Simulation summary

CsAgCl2 in Cmcm, orthorhombic | GGA-PBEsol | calculated smallest direct gap 2.627 eV
matlockite-type BaFBr in P4/nmm | GGA-PBEsol | volume 24 Å³ per atom [experiment: volume = 25.20 Å³/atom (diffraction)]
C15 LaAl2, under an applied pressure of 4.5 GPa | r²SCAN | lowest optical phonon at the zone centre (negative if imaginary) 113.7 cm⁻¹
SrCuSb in P6_3/mmc, hexagonal, ε_[0001] = +1%, uniaxial | PET-MAD-S 1.6 (machine-learned potential) | energy relative to the unstrained cell 0.436 meV/atom | uniaxial stress, positive in tension 0.582 GPa
Cd2ZnS2Se in P3m1, trigonal | PBE+D3(BJ) | calculated smallest direct gap 0.670 eV
ZnSe in P63mc, on the lattice of ZnS | GGA-PBEsol | shear modulus (Hill average) 18.24 GPa | Young's modulus (Hill average) 52.15 GPa | elastic constant C11 144.7 GPa | elastic constant C12 121.2 GPa | elastic constant C13 97.52 GPa [experiment: unstrained ZnSe (F-43m): shear modulus = 28.5 GPa (polycrystal), Young's modulus = 75.4 GPa (polycrystal, ultrasonic pulse-echo overlap)]
LaTiO2Se in P4/mmm | MACE-MPA-0 (machine-learned potential) | volume 16 Å³ per atom
Ni2In-type MnPtGa, without spin polarization | r²SCAN | calculated band gap 0.0 eV